Compound & Space group & System & Functional & Remark & Volume per atom [Å³/atom] & observed \\
\hline
ordered Sn$_{0.75}$Ge$_{0.25}$O$_2$ & P2, no. 3 & - & PET-OMat-S (machine-learned potential) & - & 12 & - \\
La2ScGaO6 & P4/mmm & - & MACE-MPA-0 (machine-learned potential) & - & 13 & - \\
Tm$_2$Cr$_3$SnGe$_4$ & C2/c, no. 15 & - & DFT-PBE & - & 18 & - \\
Cd4S3Se & Cm & - & DFT-PBE & - & 27 & - \\
NbSiCSn & R3m, no. 160 & - & DFT (LDA) & - & 16 & - \\
AuAgCo$_2$In$_2$ & P$\bar{6}$m2, no. 187 & - & PET-OMat-S (machine-learned potential) & not the ground state & 17 & - \\
AgBSi & P6$_3$/mmc, no. 194 & at 5 GPa & PET-OMAD-S (machine-learned potential) & - & 13 & - \\
LiHNb$_2$O$_6$ & R3, no. 146 & - & DFT (r2SCAN) & - & 10 & - \\
MnFePt$_2$ & I$\bar{4}$m2, no. 119 & uniaxially strained by -1% along [001] & DFT-PBE & - & 14 & - \\
BaHf$_3$O$_6$ & P4/mmm, no. 123 & - & MACE-MPA-0 (machine-learned potential) & - & 14 & - \\
TiNbN2 & P4/mmm & - & DFT-PBEsol & - & 10 & - \\
ordered Sn$_{0.5}$Si$_{0.5}$C & P$\bar{4}$m2, no. 115 & - & DFT-PBE & - & 13 & - \\
Sn2SiGe3 & P3m1 & - & DFT (r2SCAN) & - & 26 & - \\
Cs$_4$BiTaCl$_{12}$ & R$\bar{3}$m, no. 166 & biaxially strained by -1% in the (0001) plane & PET-MAD-S 1.6+D3(BJ) (machine-learned potential) & - & 31 & - \\
CdGeAs$_2$ & Amm2, no. 38 & biaxially strained by -2% in the (001) plane & SevenNet-0 (machine-learned potential) & - & 27 & - \\
simple cubic Sn & - & - & DFT-PBE & - & 29 & Sn (I41/amd): volume = 27.05 Å³/atom (diffraction) \\